[PBEsol] In4AlP3Sb2 (Imm2), at 6 GPa (remark: without LO-TO splitting): highest-frequency Γ mode without LO–TO splitting = 417 1/cm
[rSCAN] stannite Cu₂GeTe₄Zn, uniaxial ε_[100] = +1.5%, ε⊥ = 0: calculated bandgap = 0.0 eV
[PBEsol] rhombohedral ordered ZnS₀.₅Se₀.₅ (R3m): mean atomic volume = 21 A^3/atom
[HSE06] orthorhombic ordered Sc₀.₂₅In₀.₅Al₀.₂₅N (Pmm2) (remark: without LO-TO splitting): highest-frequency Γ mode without LO–TO splitting = 667 1/cm
[r2SCAN] AgAuSn (I4mm): direction-averaged Drude plasma frequency = 7.041 eV, in-plane Drude plasma frequency = 7.566 eV, c-axis unscreened plasma energy = 5.853 eV, direction-averaged ρλ = 11.89 10⁻¹⁶ Ω m², bulk resistivity × MFP, basal plane = 10.73 10⁻¹⁶ Ω m², (ρλ)_c = 15.16 10⁻¹⁶ Ω m²
[PET-MAD-S 1.6 (machine-learned potential)] trigonal Al₅BN₄P₂ (P3m1): mean atomic volume = 12 A^3/atom
[PBEsol] tetragonal AuNPdSr₂ (P4/mmm): calculated bandgap = 0.0 eV
[HSE06+D3(BJ)] trigonal ordered GaSe₀.₅S₀.₅ (P3m1), uniaxial ε_[11̄00] = +1.5%, ε⊥ = 0 (remark: without LO-TO splitting): highest-frequency Γ mode without LO–TO splitting = 348 1/cm; vs measured: unstrained GaSe0.5S0.5 (alloy, layered hexagonal, P63/mmc): highest zone-centre phonon 340 cm⁻¹ (Raman spectroscopy)
[PBEsol] tetragonal AsCaNZn (P4/nmm): mean atomic volume = 17 A^3/atom
[HSE06] trigonal GeSi₄Sn (P3m1): mean atomic volume = 23 A^3/atom
[LDA] Sb3AlSe2S2Te2 (Cm) (remark: doubtful): electron effective mass = 0.33 m₀
[HSE06] hexagonal KSbZn (P6₃/mmc) (remark: doubtful: it includes the strain energy of another functional's geometry): enthalpy of formation = -0.5 eV per atom
[PBEsol] chromatite (CaCrO₄), at a pressure of 5 GPa (remark: without LO-TO splitting): highest-frequency Γ mode without LO–TO splitting = 969 1/cm
[BEEF-vdW] Ga2AlP2Sb (Imm2) (remark: doubtful): mh* (harmonic average over directions) = 0.168 m₀
[PBEsol+DMFT] CsCl-type FeV, -3% (001) biaxial strain: largest screened d-shell local moment in the paramagnetic phase = 0.793 μ_B, highest instantaneous on-site magnetic moment of the d electrons = 1.903 μ_B, QP mass enhancement = 1.919
[HSE06] monoclinic Al₃AsSb₂Se₃Zn₃ (Cm): enthalpy of formation = -0.6 eV per atom